Calculated properties

SrHfZnCd₃Sb₄ [Pm] | LAK (remark: doubtful: it includes the strain energy of another functional's geometry) | formation energy -0.2 eV atom⁻¹
Cs₃BrI₂ [Cmmm], (100) surface, 9.4-Å-thick slab | DFT (PBEsol) | average nearest-neighbour interatomic distance 3.762 Å | film thickness measured between the outermost atomic centers 6.366 Å | separation of the closest pair of atoms 3.704 Å
Sb [C2/m], (101̄0) biaxial strain, ε∥ = -1% | DFT (PBE) | cell parameter a 7.645 Å | b lattice parameter 4.335 Å | unit-cell parameter c 4.586 Å
PdHfO₃ [R3̄], (112̄0) surface, 5.5-Å-thick slab | DFT (PBE) (remark: doubtful: the cells may differ in a second way, such as a distortion that only some of them made, so their differences needn't come from the stated change) | IP 5.8 eV
PtSeTe [P3m1], two-dimensional crystal, 4L | DFT (r2SCAN) (remark: doubtful) | work function 5.4 eV
willemite-II Si₃N₄ [I4̄3d], neutral oxygen interstitial, cell size N_atoms = 28 | HSE06@PBE | computed maximum bandgap in the neighbourhood of the Fermi energy 4.860 eV | computed energy gap between occupied and unoccupied states 4.860 eV [observed: undoped Si3N4 (amorphous): band gap 5.0 eV (stoichiometric)]
Zr₂Pt₂GeSi [R3m], substitutional silver on the platinum site (next to 1 Ge, 3 Si and 4 Zr), site fraction 1/8 | DFT (PBE) | computed maximum bandgap in the neighbourhood of the Fermi energy 1.044 eV | computed energy gap between occupied and unoccupied states 0.000 eV
Ag₃As [P6₃/mmc], neutral native arsenic interstitial, Ag-rich limit, 24-atom supercell | PET-OMAD-S (machine-learned potential) | ΔEf 1.5 eV
PbCdSnTe₃ [P3m1], (112̄0) surface, 8.8-Å-thick slab | DFT (r2SCAN) | average nearest-neighbour interatomic distance 2.922 Å | film thickness measured between the outermost atomic centers 7.576 Å | separation of the closest pair of atoms 2.821 Å
HfTiN2 [P4/mmm], (110) surface, 8.8 Å film | DFT-LDA (remark: doubtful: it includes the strain energy of another functional's geometry) | surface energy per unit area 1.8 J m⁻²
MgIn₃ [Pm3̄m], (111) surface, 8.0-Å-thick slab | DFT (PBE) (remark: doubtful) | near-Fermi-level density of states (DOS, window half-width ≈ 0.2 eV) 0.522 states/eV per atom
Mn₃Co₂Ni₇ [P2/m], neutral nickel vacancy (site 5 of 5), supercell size: 24 atoms, reference: pure elements | DFT (PBEsol) | ΔEf 2.0 eV
MoPtTe₄ [P6̄m2] | DFT-LDA | near-Fermi-level density of states (DOS, window half-width ≈ 0.4 eV) 0.499 states/eV per atom
HfZrNi₂Sn₂ [R3m], (112̄0) surface, 4.2-Å-thick slab | DFT-LDA | average nearest-neighbour interatomic distance 2.438 Å | film thickness measured between the outermost atomic centers 2.474 Å | separation of the closest pair of atoms 2.334 Å
CdGePAs [R3m], (11-20) surface, 10.2 Å film | DFT (PBE) (remark: doubtful: it includes the strain energy of another functional's geometry) | surface energy per unit area 0.2 J m⁻²
Ru2CoNi [Pmmm] | r²SCAN+rVV10 (remark: doubtful) | total magnetic moment per atom 0.4 μB/atom
H5AsP2O10 [P-1] | rev-vdW-DF2 | average volume per atom 10 Å³ per atom
ordered Mo₀.₅W₀.₅Si₂ [Cmmm], neutral silicon vacancy (next to 3 Mo, 5 Si and 2 W), cell size N_atoms = 36 | DFT (PBEsol) | average outward displacement of the defect's nearest neighbors -0.029 Å | maximum host-atom displacement 0.162 Å
Na3BiO4 [P2/c], Ge substituting for Bi, 1 in 4 | DFT-LDA (remark: doubtful: it includes the strain energy of another functional's geometry) | substitution energy -1.4 eV
TiW₂B₆ [R3̄m], neutral tungsten antisite on the titanium site, supercell size: 36 atoms, reference: pure elements | DFT (r2SCAN) | ΔEf 3.7 eV
ZnO, (101̄0) surface, 11.4-Å-thick slab | PBE+D3 | CBM depth below vacuum 4.9 eV [observed: electron affinity 4.6 eV ((10-10) face)]
Pb₆SiO₈ [P6₃mc], neutral copper interstitial, supercell size: 30 atoms, reference: pure elements | optB88-vdW (remark: doubtful: it includes the strain energy of another functional's geometry) | ΔEf 1.3 eV
RuZr, (110)-oriented film, around 11 angstroms thick, outermost ruthenium swapped out for platinum | DFT (PBEsol) | near-Fermi-level density of states (DOS, window half-width ≈ 0.2 eV) 0.448 states/eV per atom
rock-salt SrS [Fm-3m], (001) surface, 9.0 Å film | HSE06@PBE | IP 5.2 eV
tetragonal CsAuCl₃ perovskite [I4/mmm], neutral oxygen interstitial, supercell size: 30 atoms, reference: pure elements | DFT (PBEsol) | ΔEf 1.0 eV
PbFCl [Pmmn], substitutional selenium on the fluorine site, biaxial ε∥ = -2% on (100), doping level 1/8 | SevenNet-l3i5 (machine-learned potential) | substitution energy 4.7 eV
Mg₂CdZnO₄ [Pm], neutral oxygen vacancy (next to 3 Mg and 1 Zn), +0.8% biaxial epitaxial strain on (001) (ordered-phase indexing), 32-atom simulation cell | DFT (PBEsol) | computed maximum bandgap in the neighbourhood of the Fermi energy 1.376 eV | computed energy gap between occupied and unoccupied states 1.376 eV
Li4SrPb3N4 [I-42m] | PET-OMat-S (machine-learned potential) | formation energy 0.0 eV atom⁻¹
Sb₂Se₃, neutral antimony antisite on the selenium site (3-fold site) in a sheet, cell size N_atoms = 35 | DFT (PBEsol) | computed maximum bandgap in the neighbourhood of the Fermi energy 0.461 eV | computed energy gap between occupied and unoccupied states 0.000 eV
ordered PbSe₀.₅Te₀.₅ [C2/m], (100) surface, 7.2-Å-thick slab | DFT (PBEsol) | CBM depth below vacuum 3.9 eV
ordered Sn₀.₇₅Si₀.₂₅O₂ [R3̄], substitutional bismuth on the tin site, site fraction 1/6 | HSEsol (remark: doubtful) | net spin magnetic moment per cell 0.000 μB | maximum local spin moment 0.000 μB
B-Ta₂O₅, (001) surface, 13.4-Å-thick slab | DFT (PBEsol) | CBM depth below vacuum 5.7 eV [observed: Ta2O5 (phase not stated): electron affinity 3.3 eV]